Q: What does GGA-PBEsol give for YMoSi (space group P4/nmm)?
A: The calculated E_gap is 0.00 eV.

Task: estimate the TPSS result for SnPb2CaTe4 (space group P4/mmm) (-2.4% equibiaxial strain in (001)).
Answer: calculated E_gap 0.59 eV

Q: What does GGA-PBEsol give for AlRu2Si2 (space group P-3m1)?
A: The calculated E_gap is 0.00 eV.

Task: estimate the DFT-LDA result for HfZrTiS2Se4 (space group Cm) (remark: doubtful: the gap is so narrow that the bands may be crossed or inverted).
Answer: calculated E_gap 0.05 eV

Q: What does mBJ give for TlAuI2 (space group C2/m) (-1% uniaxial strain along [001])?
A: The calculated E_gap is 2.34 eV.

Q: What does HSE give for Al2In2P3As (space group P-4m2)?
A: The calculated E_gap is 1.89 eV.

When Ca3GeO (Imma) is measured, the optical gap is 0.8 eV (from a Tauc plot for a direct gap, at room temperature, by diffuse reflectance, on a pressed powder).
Q: What does SCAN0 give for cubic antiperovskite Ca3GeO (uniaxial strain ε = +0.75% along [001])?
A: The calculated E_gap is 1.33 eV.

Task: estimate the MS-B86bl result for Y4NS3 (space group Cmmm).
Answer: calculated E_gap 0.00 eV

Q: What does HISS+SOC give for PbCd3STe3 (space group P3m1)?
A: The calculated E_gap is 1.04 eV.

Experimentally, unstrained SiO2 (phase not stated) has a band gap of 8.8 eV.
Task: estimate the r²SCANh result for beta-cristobalite SiO2 (space group I-42d) (+0.8% biaxial strain in the (001) plane).
Answer: calculated E_gap 7.38 eV

Task: estimate the OFR2 result for La3RuZn2 (space group P4/mmm) (-1.6% biaxial strain in the (001) plane).
Answer: calculated E_gap 0.00 eV

Task: estimate the PBEsol+DMFT result for FeLaSb2 (space group P4/nmm) (remark: not the ground state).
Answer: calculated E_gap 0.00 eV